SevenNet-0 (machine-learned potential) predicts that rhombohedral Nb$_{2}$Co$_{3}$Mo (space group R$\bar{3}$m) has an enthalpy of formation of -0.15 eV per atom. PBEsol gives Y2Cu2Cd (space group Immm) a density of 6.834 g/cc, a mean nearest-neighbour distance of 2.673 Å, a cell parameter a of 4.346 Å, a unit-cell parameter b of 5.768 Å, a c-axis length of 8.091 Å and an average distance from the Y site to its 15 nearest neighbors of 3.264 Å. PBEsol+SOC predicts that PdNi2Cu2In (space group P3m1) has a N(E) within ~0.2 eV of E$_{F}$ of 0.591 states/eV per atom. PBEsol predicts that orthorhombic-II hafnium oxide (under uniaxial strain of +2% in the [010] direction, other dimensions fixed) has a 50th-percentile optical transition energy of 8.651 eV, an energy relative to the unstrained structure of 4.070 meV atom⁻¹ and an applied uniaxial stress (σ > 0 for tension) of 6.995 GPa. HSE06 gives C54 RuAl$_{2}$ (ε_[010] = +1.2%, uniaxial) a cell parameter a of 4.684 Å, a unit-cell parameter b of 8.061 Å, a c-axis length of 8.730 Å, a density of 6.248 g/cc, a mean nearest-neighbour distance of 2.557 Å and a d$_{min}$(Ru–first shell) of 2.557 Å. As measured, RuAl2 (Fddd) has a = 4.715 Å (on the paper's own axes). As measured, unstrained RuAl2 (Fddd) has a density of 6.206 g/cm³ (X-ray). LDA (VWN) predicts that cubic manganese aluminum (space group Pm$\bar{3}$m) (+1.6% (001) biaxial strain) has a net magnetization of 0.90 μB/atom. PBEsol gives Hf3V4N7 (space group C2/m) a N(E) within ~0.4 eV of E$_{F}$ of 0.377 states/eV per atom, a VRH shear modulus G of 151.3 GPa, a Young's modulus E in the Hill approximation of 381.9 GPa, a Voigt-Reuss-Hill Poisson ratio ν$_{VRH}$ of 0.262, a longitudinal wave velocity of the polycrystalline aggregate of 6.863 km s⁻¹ and a transverse acoustic velocity v$_{T}$ in polycrystalline form of 3.897 km s⁻¹. HSE06 predicts that Fe12Mn3Ni (space group Pm-3m) has a net magnetization of 2.94 μB/atom. PBEsol gives cubic FeNbF$_{6}$ (space group Fm$\bar{3}$m) (P = 4.5 GPa) a N(E) within ~0.2 eV of E$_{F}$ of 0.547 states/eV per atom, a spin polarisation of the electronic states near the Fermi level of -100 % and a maximum atom-resolved spin moment of 3.495 μB. HSE06 gives Sc4AlSeS2 (space group P2/m) a N(E) within ~0.2 eV of E$_{F}$ of 0.336 states/eV per atom. PBEsol+DMFT gives CoRhAs2 (space group Pmn21) a highest long-lived on-site d-electron moment in the paramagnetic (PM) phase of 0.223 μB, an instantaneous d-shell moment (maximum over sites) of 1.406 μB and a m*/m$_{band}$ of 1.319. PBEsol predicts that monoclinic Ba$_{3}$SrCu$_{4}$O$_{8}$ (space group Cm) (+3% biaxial strain in (010), no Poisson relaxation) has a mean in-plane stress σ$_{∥}$ (positive = tensile) of 5.578 GPa. MACE-MPA-0 (machine-learned potential) gives monoclinic Sr$_{2}$CaHf$_{3}$O$_{9}$ (space group Pm) (remark: without LO-TO splitting) an ω$_{max}$(Γ) of 770 cm^-1. PBEsol predicts that monoclinic Hf$_{2}$TiPd$_{2}$Ni$_{2}$Sb$_{4}$ (space group Pm) has an atomic volume of 18.6 Å3/atom. BLYP predicts that hexagonal NaMg$_{5}$ (space group P6/mmm) (remark: without LO-TO splitting) has an ω$_{max}$(Γ) of 319 cm^-1. optB88-vdW gives tetragonal Ta$_{4}$FeIr$_{3}$ (space group I4/mmm) (same cell size and shape as Hf$_{4}$FeIr$_{3}$) a N(E) within ~0.2 eV of E$_{F}$ of 0.985 states/eV per atom, a spin polarisation of the electronic states near the Fermi level of 2.00 % and a maximum atom-resolved spin moment of 1.967 μB. r2SCAN predicts that InGa2Sb3 (space group Imm2) has a theoretical bandgap energy of 0.15 eV. HSE06 gives Hf2V3N5 (space group P-6m2) (on the lattice of Nb2V3N5) a theoretical bandgap energy of 0.00 eV. mBEEF predicts that Ta8In (space group I4/mmm) has a N(E) within ~0.2 eV of E$_{F}$ of 1.023 states/eV per atom. HSE06+D3 gives tetragonal carbon diselenide (space group P4$_{2}$/mnm) (P = 6 GPa) a theoretical smallest direct gap of 2.082 eV. rVV10 gives triclinic C$_{14}$H$_{12}$F$_{12}$I$_{2}$N$_{2}$ (space group P$\bar{1}$) (P = 2 GPa) (remark: without LO-TO splitting) an ω$_{max}$(Γ) of 3070 cm^-1. PBEsol predicts that tetragonal Cd$_{2}$ZnS$_{3}$ (space group I4/mmm) has an enthalpy of formation of -0.50 eV per atom. HSE06+D3(BJ) predicts that triclinic C$_{16}$H$_{14}$IN$_{3}$S$_{2}$ (space group P1) has a theoretical bandgap energy of 3.53 eV. BLYP predicts that CsIO3 (space group R3m) (-2.4% biaxial strain in the (0001) plane, other dimensions held) has an electron band mass of 0.57 mₑ.